compound	space group	case	method	remark	result	experimental value
Si$_7$C$_3$	Imm2	at 4 GPa	GFN1-xTB (tight binding)	-	volume 15.0 Å³/atom	-
antiperovskite Mn$_3$PdN	-	NM calculation	GGA-PBEsol	-	computed band gap 0.00 eV	-
Sn2SSe3	-	sheet	BLYP	-	electron affinity 5.13 eV	-
ordered Sn$_{0.5}$Ge$_{0.5}$S	Pmc2$_1$	-	rVV10	-	lowest optical phonon at the zone centre (negative if imaginary) 38.79 cm⁻¹	-
CSi$_3$	Imm2	-	RPBE	-	density of states within about 0.2 eV of the Fermi level 0.110 states/eV per atom	-
cubic SrVO$_3$	-	biaxially strained by +1.2% in the (110) plane	SevenNet-0 (machine-learned potential)	-	volume 12.1 Å³/atom	unstrained SrVO3 (Pm-3m): volume 11.35 Å³/atom (diffraction)
GeSi$_5$	P3m1	biaxially strained by +2% in the (0001) plane	GGA-PBE	doubtful	mean electron effective mass 0.30 m_e	-
TaTiRe2	P2/m	-	GGA-PBE	-	lattice constant a 2.783 Å; lattice constant b 4.379 Å; lattice constant c 5.247 Å; density 15.79 g/cm³; mean distance to the nearest neighbour 2.690 Å; β of the conventional cell 98.74 °	-